## Sc2AlN3 (space group P-3m1)
GW (G0W0@LDA) results
theoretical direct gap Eg,dir: 2.999 eV

## Ge (space group Cmcm)
GFN1-xTB (tight binding) results
lowest zone-center optical phonon frequency (negative if imaginary): 25.00 1/cm

## Ge5C7 (space group P3m1, No. 156)
GFN1-xTB (tight binding) results
K0: 86 GPa

## Fe5Ni3 (space group Cmmm, No. 65), (100) plane strained biaxially by +2.4%
LDA results
remark: doubtful
electronic density of states near the Fermi level (within about 0.2 eV): 1.305 states/eV per atom
near-EF spin polarization: 16.40 %
max. atomic spin moment ms: 1.958 Bohr magnetons
strain-induced change in total energy: 17.81 meV per atom
direction-averaged in-plane stress σip (positive for tension): 11.70 GPa

## ThCr2Si2-type BaNi2As2
PBEsol results
volume: 19.3 A^3/atom

## K2TaNbO6 (space group Pm, No. 6)
BLYP results
theoretical bandgap: 1.86 eV
experiment: KTa0.5Nb0.5O3 (alloy): band gap = 3.6 eV

## zinc-blende ZnTe
PBE results
volume: 29.5 A^3/atom
experiment: volume = 28.22 Å³/atom (diffraction)

## CdHgSTe (space group R3m, No. 160), P = 1 GPa
PBE results
volume: 30.8 A^3/atom

## WCo3PtNi3 (space group P-4m2, No. 115), uniaxial [110] strain of +1%
r2SCAN results
mean transverse strain ε_trans: -0.276 %

## YAlN2 (space group P4/mmm, No. 123)
PBEsol results
enthalpy of formation: -1.18 eV per atom

## thorium diantimonide (ThSb2) (space group P4/nmm, No. 129), (110) plane strained biaxially by -0.75%
PBEsol results
theoretical bandgap: 0.00 eV

## Si2CGe (space group Cm, No. 8), uniaxial [100] strain of -2.4%
LDA results
volume: 14.4 A^3/atom

## manganese aluminum (MnAl) (space group Pm-3m, No. 221), [110], [001] shear strain component = +4.5%
PBEsol results
electronic density of states near the Fermi level (within about 0.2 eV): 0.965 states/eV per atom
mean Fermi velocity ⟨vF⟩: 2.655 10⁵ m/s
near-EF spin polarization: -81.33 %
max. atomic spin moment ms: 1.800 Bohr magnetons
strain-induced change in total energy: 8.599 meV per atom
shear stress τ: 4.993 GPa
experiment: unstrained MnAl (τ, P4/mmm): ordered moment = 1.94 μB (for Mn)

## MnHfF6 (space group Fm-3m, No. 225)
PBEsol results
magnetic moment per atom: 0.62 μB/atom

## SrZrO2Se (space group P4/mmm, No. 123)
PBE results
Voigt–Reuss–Hill shear modulus: 59.38 GPa
Hill-averaged Young's modulus: 148.8 GPa
single-crystal elastic constant C11: 263.3 GPa
single-crystal elastic constant C12: 89.57 GPa
single-crystal elastic constant C13: 27.43 GPa

## half-Heusler TaFeSb
SevenNet-l3i5 (machine-learned potential) results
polycrystalline longitudinal sound velocity: 4.776 km/s
aggregate shear-wave velocity VS: 2.284 km/s
Debye temperature ΘD from the average sound velocity: 293.9 K

## wurtzite aluminum antimonide (space group P63mc, No. 186), (11-20) plane strained biaxially by +1.2%
PBE results
strain-induced change in total energy: 2.735 meV per atom
direction-averaged in-plane stress σip (positive for tension): 1.221 GPa

## Ni2AsBi (space group P-6m2, No. 187)
PBEsol results
lattice constant a: 3.813 angstrom
lattice parameter c: 5.204 angstrom
density: 10.17 g/cc
nearest-neighbor distance averaged over all atoms: 2.466 angstrom
shortest As–neighbor distance in the first coordination shell: 2.501 angstrom
maximum distance from As to its first-shell neighbors: 2.501 angstrom

## Li2TaNbO6 (space group R3), +0.75% biaxial strain in the (0001) plane
PBE results
hole eff. mass (directional harmonic avg.): 1.950 mₑ
strain-induced change in total energy: 0.621 meV per atom
direction-averaged in-plane stress σip (positive for tension): 1.581 GPa

## cubic barium zirconate (space group Pm-3m, No. 221)
BLYP results
theoretical direct gap Eg,dir: 3.421 eV
experiment: smallest direct gap = 5.3 eV (cubic perovskite, Gamma-Gamma)

## ordered Na0.8Li0.2F (space group R-3m, No. 166)
SevenNet-l3i5 (machine-learned potential) results
enthalpy of formation: -2.78 eV per atom

## PbCdI4 (space group P3m1, No. 156), (0001)-plane biaxial strain: +3.6%, cell clamped out of plane
PET-OMAD-S+D3(BJ) (machine-learned potential) results
remark: without LO-TO splitting
highest phonon wavenumber at q = 0 (without LO–TO splitting): 128 1/cm

## CuGaOTe (space group P3m1, No. 156)
PBEsol results
volume: 18.1 A^3/atom

## ThTi2O6 (space group C2/c)
r2SCAN results
electron band mass: 3.02 mₑ